Ba2LaRuO6 in P-1, No. 2
functional: GGA-PBEsol
largest local spin magnetic moment μ$_{spin}$: 1.948 μ_B
lab value: ordered moment = 1.96 μB (powder, for Ru, neutron diffraction)

intermetallic AgCuIn$_{4}$ in #97, +1% uniaxial strain along [001]
functional: r2SCAN+D3(BJ)
cell volume per atom: 20.5 Å³/atom

TiSnS4, sheet, +4.8% biaxial strain in its plane
functional: GGA-PBEsol
computed minimum direct band gap: 0.606 eV

AlN, sheet
functional: revPBE+D3
electron effective mass: 1.76 mₑ

Ir$_{3}$Ti$_{3}$GeSi$_{2}$ in #174
functional: MACE-MPA-0 (machine-learned potential)
stiffness matrix element C44: 105.0 GPa

Sc$_{2}$O$_{3}$ (scandium oxide) in #167, -2% uniaxial strain along [0001]
functional: GGA-PBEsol
cell volume per atom: 11.5 Å³/atom
lab value: unstrained Sc2O3 (Ia-3): volume = 11.80 Å³/atom (diffraction)

Ti4CN3 in C2/m, -0.8% uniaxial strain along [100]
functional: DFT-LDA
cell volume per atom: 9.3 Å³/atom

Ba$_{2}$TiPbO$_{6}$ (barium titanium lead oxide) in #123
functional: MACE-MPA-0 (machine-learned potential)
remark: without LO-TO splitting
highest Γ-point phonon frequency: 645 cm^-1

Pt2Al3 in P-3m1
functional: r²SCAN
density of states within about 0.2 eV of the Fermi energy: 0.164 states/eV per atom
melting temperature: 1812 K
lab value: melting point = 1800 K (thermal analysis)

Nb$_{2}$O$_{5}$ (niobium oxide) in #65
functional: SevenNet-0 (machine-learned potential)
cell volume per atom: 14.4 Å³/atom
lab value: Nb2O5 (C2/c): volume = 11.91 Å³/atom (diffraction)

NbWS$_{4}$ (niobium tungsten sulfide), 2D sheet, +0.8% biaxial strain in its plane
functional: r²SCAN
density of states within about 0.2 eV of the Fermi energy: 0.380 states/eV per atom
energy relative to the unstrained structure: 2.159 meV atom⁻¹
average in-plane stress (tensile positive): 1.318 N/m

intermetallic Co$_{3}$PtNi$_{3}$ in #160
functional: EAM (force field)
Hill-averaged shear modulus G$_{H}$: 63.01 GPa
Hill-averaged Young's modulus: 169.3 GPa
stiffness matrix element C11: 285.6 GPa
stiffness matrix element C12: 139.6 GPa
stiffness matrix element C13: 117.8 GPa
stiffness matrix element C33: 298.9 GPa

BaPbZr$_{2}$O$_{6}$ (barium lead zirconium oxide) in #121
functional: SCAN
hole conductivity effective mass (directional harmonic mean): 1.235 mₑ

ZrGe2SiO8 in C2, +1.5% biaxial strain in the (001) plane
functional: GGA-PBE
cell volume per atom: 18.2 Å³/atom

YScN$_{2}$ (yttrium scandium nitride) in #12, C2/m order
functional: HSEsol
remark: doubtful: the step to a band edge, which was taken from another method's bands, may not hold here
computed E$_{gap}$: 0.86 eV

AlSb in F-43m
functional: DFT-LDA
cell volume per atom: 28.4 Å³/atom
lab value: volume = 28.86 Å³/atom (diffraction)

intermetallic MnFePd$_{6}$ in #123
functional: GGA-PBEsol
cell parameter a: 5.426 Å
unit-cell parameter c: 3.837 Å
volumetric mass density: 11.01 g cm⁻³
⟨d$_{NN}$⟩: 2.700 Å
minimum first-shell distance around Mn: 2.713 Å
maximum distance from Mn to its first-shell neighbors: 2.725 Å

intermetallic TiNbRu$_{2}$ in #123
functional: GGA-PBE
density of states within about 0.2 eV of the Fermi energy: 0.803 states/eV per atom
Fermi velocity averaged over the Fermi surface: 3.369 10⁵ m/s
Hill-averaged shear modulus G$_{H}$: 83.31 GPa
Hill-averaged Young's modulus: 222.5 GPa
stiffness matrix element C11: 351.3 GPa
stiffness matrix element C12: 143.7 GPa

ordered Mg$_{0.2}$Zn$_{0.8}$S in #160, +2% biaxial strain in the (0001) plane
functional: PET-OMAD-S+D3(BJ) (machine-learned potential)
cell volume per atom: 19.8 Å³/atom

TiBiAl$_{2}$O$_{6}$ (titanium bismuth aluminum oxide) in #123
functional: MACE-MPA-0 (machine-learned potential)
cell volume per atom: 10.4 Å³/atom

NaY$_{2}$CuS$_{4}$ (sodium yttrium copper sulfide) in #63
functional: PBE0
computed E$_{gap}$: 2.55 eV

beta-tin-type InSb
functional: GGA-PBEsol
density of states within about 0.2 eV of the Fermi energy: 0.404 states/eV per atom
Fermi velocity averaged over the Fermi surface: 12.11 10⁵ m/s

Sr$_{2}$HfTiO$_{6}$ (strontium hafnium titanium oxide) in #225, +1.6% biaxial strain in the (111) plane
functional: MACE-MPA-0 (machine-learned potential)
cell volume per atom: 13.5 Å³/atom

intermetallic MnCoPdNi in #47, -0.5% biaxial strain in the (001) plane
functional: GGA-PBEsol
remark: doubtful
Fermi velocity averaged over the Fermi surface: 2.349 10⁵ m/s

phenacite-type Ge$_{3}$N$_{4}$, +0.75% uniaxial strain along [1-100]
functional: GGA-PBE
energy relative to the unstrained structure: 0.436 meV atom⁻¹
uniaxial normal stress (compression negative): 1.419 GPa

cooperite (PtS)
functional: PET-MAD-S 1.6 (machine-learned potential)
cell volume per atom: 18.6 Å³/atom
lab value: volume = 18.36 Å³/atom (diffraction)

Nb$_{2}$Cr$_{2}$C$_{3}$Si in #156
functional: PET-OMat-S (machine-learned potential)
bulk modulus B: 209 GPa

InGa$_{2}$Al$_{3}$N$_{6}$ (indium gallium aluminum nitride) in #8, at 4 GPa
functional: GGA-PBE
maximum distance from N to its first-shell neighbors: 2.120 Å
relative volume change: -2.206 %

CdAg$_{6}$Cl$_{8}$ (cadmium silver chloride) in #225
functional: GFN1-xTB (tight binding)
cell volume per atom: 22.5 Å³/atom

Sr2SnRuO6 in I4/m, No. 87
functional: GGA-PBEsol
density of states within about 0.2 eV of the Fermi energy: 0.490 states/eV per atom
spin polarisation in the vicinity of the Fermi level: -99.74 %

monoclinic NbAlO$_{4}$
functional: GGA-PBEsol
remark: doubtful
hole conductivity effective mass (directional harmonic mean): 2.820 mₑ

GeBi3SbTe7 in P3m1, -1.2% uniaxial strain along [11-20]
functional: DFT-LDA
remark: doubtful: the gap is so narrow that the bands may be inverted
hole conductivity effective mass (directional harmonic mean): 0.058 mₑ